Crystal  Space group  Method  Result  measured
orthorhombic NiGa3  #63  r2SCAN meta-GGA  mean atomic volume 15 Å³ per atom  -
tetragonal RbCoF5  #83  r2SCAN+U  net magnetic moment μ 0.0 μB/atom  -
monoclinic Rh2Pt  #12  DFT (PBEsol)  mean atomic volume 14 Å³ per atom  -
LiCl  P63/mmc  DFT (PBE)  ρ 1.75 g/cc; cohesive energy 3.37 eV atom⁻¹  LiCl (Fm-3m): density 2.068 g/cm³ (single crystal, 295 K), cohesive energy 165.2 kcal/mol, or 3.582 eV per atom
orthorhombic Y2BiAlO6  #36  r2SCAN meta-GGA  net magnetic moment μ 0.0 μB/atom  -
orthorhombic AgBaLaTe3  #63  HSE06 hybrid DFT  calculated band gap 1.6 eV  -
PNH3I3  Cm  optB86b-vdW  enthalpy of formation -0.2 eV atom⁻¹  -
Os2ZrSi  Fm-3m  DFT (PBE)  ρ 13.57 g/cc; cohesive energy 7.27 eV atom⁻¹  -
MgMn2Ni3Ge3  Pnma  r2SCAN meta-GGA  enthalpy of formation -0.3 eV atom⁻¹  -
hexagonal Cs2Nb3Tc3Te6  #174  r2SCAN+rVV10  ρ 6.45 g/cc; decomposition energy (negative if stable) -59 meV/atom; cohesive energy 4.77 eV atom⁻¹  -
trigonal SrRu2O6  #162  r2SCAN+rVV10  ρ 5.25 g/cc; decomposition energy (negative if stable) -38 meV/atom; cohesive energy 5.30 eV atom⁻¹  -
monoclinic MnHg7O2  #12  r2SCAN meta-GGA  cohesive energy 1.77 eV atom⁻¹; electronic density of states at the Fermi level N(E_F) 0.316 per eV per atom  -
orthorhombic Ca2PdN2  #71  HSEsol  calculated band gap 2.1 eV  -
BaNb2O6  P63/m  HSE06 hybrid DFT  calculated band gap 5.3 eV  BaNb2O6 (C2221): band gap 3.84 eV (powder, diffuse reflectance)
kieserite-type CoSeO4·H2O  -  PBEsol+DMFT at 600 K  magnetic-ion contribution to the states at the poorer edge of the DMFT gap (0 if there is no gap or a wide band sets it) 24 %; mean persistent Co moment (DMFT) 2.9 μB  -
c-Na3PSe4  -  HSEsol  calculated band gap 2.0 eV  -